Within HSE06 hybrid DFT, half-Heusler ScPdSb (space group #216) ((001)-plane biaxial strain: +1%) is found to have a calculated direct band gap of 1.404 eV.
Within HSE06 hybrid DFT, ZnV₂O₆ (space group #38) (8 GPa) is found to have a calculated direct band gap of 3.290 eV. Experimentally, ZnV2O6 (C2/m) at ambient pressure has a smallest direct gap of 2.6 eV (powder, diffuse reflectance).
Within DFT (PBEsol), BaCu₂GeS₄ (space group #152) ((0001)-plane biaxial strain: +0.8%) is found to have a calculated direct band gap of 1.029 eV. Measurements on unstrained BaCu2GeS4 (P3121) find a band gap of 2.49 eV (UV-vis diffuse reflectance).
Ag₂HgGeTe₄ (space group #121) ((100) in-plane biaxial strain of +1.5%, no out-of-plane cell relaxation) was studied in HSE06 hybrid DFT, where its calculated direct band gap equals 0.185 eV, its E(ε) − E(0) equals 3.988 meV per atom and its mean biaxial stress (tension positive) equals 1.265 GPa.
chalcopyrite MgSiAs₂ ((100)-plane biaxial strain: -0.8%) was studied in HSE06 hybrid DFT, where its calculated direct band gap equals 1.792 eV. In the lab, unstrained MgSiAs2 (I-42d) shows a band gap of 1.83 eV.
Within RS-DDH, Sr₂GeO₄ (space group #11) is found to have a calculated direct band gap of 6.784 eV.
Within HSE06 hybrid DFT, In3Ga2As5 (space group R3m) is found to have a calculated direct band gap of 0.405 eV.
Within HSE06 hybrid DFT, Be₂ZnCdS₄ (space group #7) is found to have a calculated direct band gap of 4.083 eV.
Within MGGAC, Cd₂Zn₃Se₃Te₂ (space group #160) ((11-20)-plane biaxial strain: +1%) is found to have a calculated direct band gap of 1.103 eV.
Within TASK, Ca₃PbF₈ (space group #221) ((001) in-plane biaxial strain of +1.6%, no out-of-plane cell relaxation) is found to have a calculated direct band gap of 7.641 eV.
B3N2P (space group I-4m2) was studied in HSE06 hybrid DFT, where its calculated direct band gap equals 2.688 eV.
Na2MgCl4 (space group Cmmm) was studied in HISS+SOC, where its calculated direct band gap equals 7.395 eV.
LiGaSeS (space group I212121) (+0.75% biaxial strain in the (001) plane) was studied in GW (G₀W₀@HSE06), where its calculated direct band gap equals 4.453 eV.
scheelite-type CaMoO₄ (space group #88) ((110) in-plane biaxial strain of +3%, no out-of-plane cell relaxation) was studied in DD-RSH-CAM, where its calculated direct band gap equals 6.569 eV. As measured, unstrained CaMoO4 (I41/a) has a band gap of 3.87 eV (powder, optical band gap).
Within rSCAN, TiIrZnAl (space group F-43m) (-3% uniaxial strain along [111], other dimensions held) is found to have a calculated direct band gap of 1.079 eV.
Within r2SCAN+rVV10, SrBi₂O₄ (space group #12) is found to have a calculated direct band gap of 3.168 eV.